DFT results

Measurements on Pt (Fm-3m) find a volume of 15.09 Å³/atom (diffraction). DFT (r2SCAN) predicts that face-centered cubic Pt has a mean atomic volume of 15 Å³ per atom. PET-OMAD-S (machine-learned potential) gives CsSrBr3 (Pnma) (-1.5% uniaxial strain along [010]) a strain energy of 0.655 meV/atom and a tension-positive uniaxial stress of -0.349 GPa. HSE06@PBE predicts that rhombohedral LaBiO3 (R3c, No. 161) (+2% uniaxial strain along [0001], other dimensions held) has a calculated min. direct gap of 4.378 eV. PET-OMAD-S (machine-learned potential) gives trigonal Pb2SnNb3O9 (P-3m1, No. 164) (-0.8% biaxial strain in the (0001) plane) a strain energy of 0.782 meV/atom and an average in-plane stress (tensile positive) of -1.179 GPa. EAM (force field) gives tetragonal FeCo2Ni (P4/mmm, No. 123) a GH of 57.13 GPa, a Hill Young's modulus EH of 153.3 GPa, a C11 of 192.0 GPa, a C12 of 144.8 GPa, a C13 of 146.7 GPa and a C33 of 190.0 GPa. DFT (r2SCAN) gives monoclinic TiV3O8 (Cm, No. 8) (-2.4% biaxial strain in the (001) plane) a mean density of states in a window of roughly ±0.4 eV centred on EF of 0.245 states/eV per atom, a degree of spin polarisation around EF of 99.72 %, a largest single-site spin moment (m_max) of 1.238 Bohr magnetons, a strain energy of 15.10 meV/atom and an average in-plane stress (tensile positive) of -8.291 GPa. DFT (PBEsol) gives Ti2CdSi (Pmmm) (+1.8% shear strain between [010] and [100]) a ⟨dNN⟩ of 2.712 Å, a min. Cd–1NN distance of 2.858 Å and a distance from Cd to its farthest first-shell neighbor of 2.929 Å. DFT (PBEsol) gives monoclinic GeSi3O8 (C2, No. 5) (+1.6% biaxial strain in the (001) plane) a calculated VBM–CBM gap of 4.7 eV. Experimentally, Si (Fd-3m) has a volume of 20.02 Å³/atom (diffraction). DFT (PBE) gives Si-XII a mean atomic volume of 18 Å³ per atom. GFN1-xTB (tight binding) gives W3MoSe8 (Pmm2) (+1.5% biaxial strain in the (010) plane, other dimensions held) a mh* (harmonic average over directions) of 0.702 m_e, a strain energy of 5.111 meV/atom and an average in-plane stress (tensile positive) of 2.756 GPa. DFT (PBEsol) gives rhombohedral CrMoN2 (R-3m, No. 166) (remark: not the ground state) a mean atomic volume of 9 Å³ per atom. DFT (PBE) gives Pd4GeSi (P-6m2) a mean density of states in a window of roughly ±0.2 eV centred on EF of 0.510 states/eV per atom. PET-OMat-S (machine-learned potential) predicts that trigonal TaSi5C6 (P3m1, No. 156) (remark: doubtful: the cell is unstable against strain in DFT) has a C44 of 87.71 GPa. As measured, SnO2 (P42/mnm) has a highest zone-centre phonon of 782 cm⁻¹ (rutile, single crystal, B2g). CHGNet 0.3.0+D3(BJ) (machine-learned potential) predicts that tetragonal rutile SnO2 (remark: without LO-TO splitting) has a highest-frequency Γ mode without LO–TO splitting of 639 1/cm. rev-vdW-DF2 gives Ge3C5 (Cm) a mean atomic volume of 13 Å³ per atom. rev-vdW-DF2 predicts that orthorhombic CuAlS2 (Amm2, No. 38) has a ΔEf of -0.6 eV atom⁻¹. When MgGeN2 (Pna21) is measured, the band gap is 4.28 eV (film, optical transmittance). optB88-vdW predicts that orthorhombic MgGeN2 (Pna21) (+2% biaxial strain in the (100) plane) has a calculated VBM–CBM gap of 2.4 eV. When Ge (Fd-3m) at ambient pressure is measured, the volume is 22.63 Å³/atom (298 K, diffraction). DFT (LDA) predicts that Ge (C2/m) (at 1.5 GPa) has a mean atomic volume of 18 Å³ per atom. DFT (r2SCAN) gives tetragonal BVO4 (I-4, No. 82) (remark: doubtful) a mean atomic volume of 14 Å³ per atom. DFT (PBEsol) predicts that CoHg5O6 (P3m1) has a calculated VBM–CBM gap of 0.0 eV. HSE06@PBE gives trigonal B2AsSb (P3m1, No. 156) (-1.6% biaxial strain in the (0001) plane) a calculated VBM–CBM gap of 1.1 eV. DFT (PBE) predicts that orthorhombic Sr2MnO3 (Immm, No. 71) has a mean atomic volume of 15 Å³ per atom. DFT (r2SCAN) predicts that trigonal SnCd2Se2Te (P3m1, No. 156) has a mean density of states in a window of roughly ±0.2 eV centred on EF of 0.116 states/eV per atom. optB88-vdW gives orthorhombic HfGeSi (Fdd2, No. 43) (at 1.5 GPa) a mean atomic volume of 17 Å³ per atom.